DFT results

Mn$_5$Ge$_3$ [I4/mcm, #140] / r2SCAN meta-GGA / calculated band gap 0.0 eV; vs experiment: Mn5Ge3 (P63/mcm): band gap 0 eV (metallic, no gap)
KTh2Te3 [P-3m1] / r2SCAN meta-GGA / volume 35 Å³/atom
NiZnSb [P4/nmm, #129] / r2SCAN meta-GGA / bulk modulus 103 GPa
Y$_2$Pd [Pnma, #62] / r2SCAN meta-GGA / shear modulus 20 GPa / Young's modulus 55 GPa
tantalum tungsten rhenium sulfide (TaW2ReS8) [Cm, no. 8] / vdW-DF3-opt2 / formation energy -0.9 eV/atom
PbMg8Si7F48 [R-3] / r2SCAN meta-GGA / volume 12 Å³/atom
ordered Ni$_4$Ga$_{0.5}$Al$_{0.5}$ [R-3m, #166], hydrogen interstitial defect (H$_\text{i}$) / r2SCAN meta-GGA / binding energy of one added H atom 0.18 eV / volume that one added H atom takes up 2.2 Å³ / change of the cell's net moment with one H atom added -0.94 μB / net moment lost on adding one H atom 0.94 μB
InF [Cmcm] / optB86b-vdW / calculated band gap 0.8 eV
calcium gold carbide (CaAuC4) [P6/mmm, no. 191] / r2SCAN meta-GGA / density 5.61 g/cm³ / cohesive energy 6.22 eV/atom / states at Fermi level 0.32 per eV per atom
TlAsO$_3$ [R-3, #148] / r2SCAN+rVV10 / volume 16 Å³/atom
Sr$_7$Nb$_6$O$_{21}$ [R-3, #148] / r2SCAN meta-GGA / net magnetic moment 0.0 μB/atom
RuTeS(201) surface [P2$_1$3, #198] / r2SCAN+rVV10 (remark: may be polar) / surface energy 1.5 J/m2
cubic perovskite BaNbO$_3$ / r2SCAN+rVV10 / volume 14 Å³/atom; vs experiment: volume 13.18 Å³/atom (diffraction)
MnAu$_3$Sn$_4$ [P-3m1, #164] / r2SCAN meta-GGA / largest atomic moment 3.89 μB / magnetisation 0.25 T / size of the spin polarisation at Fermi level 4 % / lead of parallel spins over the best other order 20 meV per magnetic atom
Hf3Pt3GaSn2 [Imm2], (130) surface / r2SCAN meta-GGA / work function 4.3 eV
Fe$_2$Al(10-11) surface [P-3m1, #164] / r2SCAN meta-GGA / surface energy 2.2 J/m2
PbSn$_2$I$_6$ [P-31m, #162], indium-for-tin substitution (In$_\text{Sn}$) / the study of a defect (r2SCAN+rVV10, along one configuration coordinate) (remark: relaxed again to a c axis 8% shorter than its try's) / room-temperature width of the acceptor's emission band 0.43 eV / defect's Huang-Rhys factor 61.5
Hf$_6$Zr$_3$N [Cmc2$_1$, #36] / r2SCAN meta-GGA / density 10.84 g/cm³ / energy above competing phases 21 meV/atom / cohesive energy 6.42 eV/atom / states at Fermi level 0.64 per eV per atom
Zr$_2$O$_3$ [P-3m1, #164] / r2SCAN meta-GGA / shear modulus 89 GPa / Young's modulus 237 GPa
SrCu$_2$Si(102) surface [Pmmn, #59] / r2SCAN meta-GGA / work function 2.6 eV
Cs$_2$PtO$_2$ [I4/mmm, #139] / HSE06 hybrid DFT / calculated band gap 2.9 eV
AgMg$_4$In$_4$SnTe$_{12}$ [C2, #5] / r2SCAN+rVV10 / density 4.97 g/cm³ / cohesive energy 3.02 eV/atom / states at Fermi level 0.192 per eV per atom
molybdenum gold nitride (Mo2AuN) [R-3m, no. 166] / r2SCAN meta-GGA / bulk modulus 249 GPa
α-Hg(11-20) surface / r2SCAN+rVV10 / surface energy 0.6 J/m2